DFT results

C4 Ta1 Ti4 W3 [Cm, #8] by DFT (PBEsol) → near-Fermi-level density of states (DOS, window half-width ≈ 0.4 eV) 0.655 states/eV per atom
rock-salt CsF [Fm-3m] by HSE06@PBE → theoretical direct band gap 7.689 eV
Mg2SSe [P-4m2], +2.4% biaxial strain in the (001) plane by DFT-LDA → E_strained − E_unstrained 3.288 meV atom⁻¹, mean biaxial stress (tension positive) 0.936 GPa
Al1 Ga2 Sb3 [Cm, #8], ordered, space group Cm by DFT (r2SCAN) → heat of formation -0.24 eV atom⁻¹
Hf1 Se10 Ti1, freestanding sheet by DFT-LDA → average nearest-neighbor distance ⟨d_NN⟩ 2.514 Å, separation of the outermost nuclei along the surface normal 4.840 Å, lattice parameter a 3.570 Å, b lattice parameter 12.03 Å, average nearest-neighbor distance at the 8-coordinate Ti site 2.595 Å
Au2 Bi1 O4 Sc1 [P-3m1, #164], using the Au2BiGaO4 cell parameters by hybrid DFT (HSE06) → theoretical direct band gap 2.062 eV
demicheleite-(Br) (BiSBr), uniaxial strain ε = +1.5% along [010] by r²SCAN+D3(BJ) → atomic volume 27.5 Å³ per atom [measured: unstrained BiSBr (Pnma): volume = 26.00 Å³/atom (diffraction)]
LiAs [P63/mmc] by PET-OMAD-S (machine-learned potential) → lowest zone-center optical phonon frequency (negative if imaginary) -94.80 cm-1